Crystal, Space group, Case, Theory, Remark, Result, expt.
NbPdSi, "Pnma, No. 62", at the lattice parameters of HfPdSi, PBEsol, -, density of states within about 0.4 eV of the Fermi energy 0.601 states/eV per atom, -
ordered Rb0.5K0.5MgAs, "P4mm, No. 99", -, PBEsol+D3(BJ), -, enthalpy of formation -0.71 eV/atom, -
calcium stannate, "R-3, No. 148", -, PBEsol, without LO-TO splitting, top zone-centre optical mode 600 cm⁻¹, -
ScTiZr6Cu4, I4mm, -, r2SCAN+D3(BJ), -, enthalpy of formation -0.12 eV/atom, -
Rb2KTeH, "P4/mmm, No. 123", "+3% strain along [100], no Poisson relaxation", HSE06, -, calculated minimum direct energy gap 3.323 eV, -
Au2InZn3, P-4m2, -, SOGGA, -, average volume per atom 18.9 Å^3/atom, -
Ti3N, "R-3c, No. 167", -, r²SCAN, -, lowest zone-center optical phonon frequency (negative if imaginary) 157.3 cm⁻¹, -
ordered Cs0.5Rb0.5CaAs0.5Sb0.5, "P4mm, No. 99", -, r²SCAN, -, "orientationally averaged electronic relative permittivity ε_r,∞ 5.424; mean long-wavelength refractive index 2.329; birefringence n_∥ − n_⊥ relative to the optic axis -0.101", -
Cu3Au-type Ni3Sn, -, biaxially strained by -1.5% in the (001) plane, PBEsol, -, average volume per atom 12.3 Å^3/atom, unstrained Ni3Sn (Pm-3m): volume 13.03 Å³/atom (diffraction)
Ta2RhCu, "P4/mmm, No. 123", -, PET-OMat-S (machine-learned potential), -, enthalpy of formation -0.14 eV/atom, -
YTiPtPd, F-43m, -, BLYP, -, average volume per atom 19.5 Å^3/atom, -
ordered Mg0.25Cd0.75S0.5Te0.5, "Fmm2, No. 42", -, PBEsol, doubtful, static relative permittivity 10.2, -
Ag5Cu3, "P4/mmm, No. 123", uniaxial strain ε = +0.75% along [110], r2SCAN+D4, -, average volume per atom 14.9 Å^3/atom, -
Y2O2Se, P-3m1, +1.2% biaxial strain in the (0001) plane, PBEsol, -, strain energy 3.212 meV/atom; average in-plane stress (tensile positive) 2.604 GPa, -
elpasolite cesium sodium yttrium fluoride, -, -, HSE12, -, calculated E_gap 9.73 eV, -
CdGaSbS, "R3m, No. 160", biaxially strained by -1.6% in the (11-20) plane, HSE03, -, calculated minimum direct energy gap 0.712 eV, -